1. TiNiCo₆ (P4/mmm), ordered P4/mmm structure with 33% unlike-atom pairs: WC (remark: doubtful: it includes the strain energy of another functional's geometry) energy relative to the Fm-3m order -31.50 meV/atom
2. ordered AlAs₀.₈P₀.₂ (I4̄): QSGW theoretical smallest direct gap 2.841 eV
3. MgSc₂S₄ (R3̄m): PET-OMat-S+D3(BJ) (machine-learned potential) volume 23 Å³ per atom [expt.: MgSc2S4 (Fd-3m): volume = 21.43 Å³/atom (diffraction)]
4. ordered Hf₀.₅Ti₁.₅Sn (P3̄m1), ordered P3̄m1 structure with 43% unlike-atom pairs: rSCAN (remark: doubtful: it includes the strain energy of another functional's geometry) energy relative to the P-6m2 order -5.936 meV/atom
5. Fr3KBr4 (Cmmm), +1.5% uniaxial strain along [010]: DFT-HSE06 mean electron effective mass 0.36 electron masses
6. Cu₂ZnTiS₄ (I4̄): AM05 volume 19 Å³ per atom
7. Zr2CoNi3Ge3 (Amm2), +2% biaxial strain in the (001) plane: DFT-r2SCAN density of states within about 0.2 eV of the Fermi level 0.682 states/eV per atom, energy relative to the unstrained cell 11.65 meV/atom, mean in-plane stress, positive in tension 6.285 GPa
8. Sr₂HgAsSb (Cmc2₁), (001) in-plane biaxial strain of +1%, no out-of-plane cell relaxation: evGW0@r2SCAN theoretical band gap 0.3 eV
9. Ag₂CdSiSe₂Te₂ (C2): DFT-r2SCAN mean electron effective mass 0.11 electron masses
10. Hf2Ni12Si7 (P-3): DFT (LDA) density of states within about 0.4 eV of the Fermi level 0.503 states/eV per atom
11. AlLiF₆ (Fm3̄m): DFT-PBEsol (remark: doubtful: a missing or small moment may come from starting with too little spin, or none) formation energy -2.3 eV per atom
12. TiMnIrRu (P4₂/mmc): r2SCAN+rVV10 formation energy -0.7 eV per atom
13. Sc₂PSe (Pmmn), (001) in-plane biaxial strain of +1.5%, no out-of-plane cell relaxation: DFT-HSE06 theoretical band gap 0.0 eV
14. PdAs₂O₆ (P3̄1m), biaxially strained by -0.5% in the (101̄0) plane: PET-MAD-S 1.6 (machine-learned potential) volume 10 Å³ per atom
15. C₂₂H₁₂O₂ (P1): r2SCAN+D3(BJ) hole mass (harmonic mean over directions) 3.620 m_e
16. Y₂FeC (Immm), NSP calculation: GAM volume 20 Å³ per atom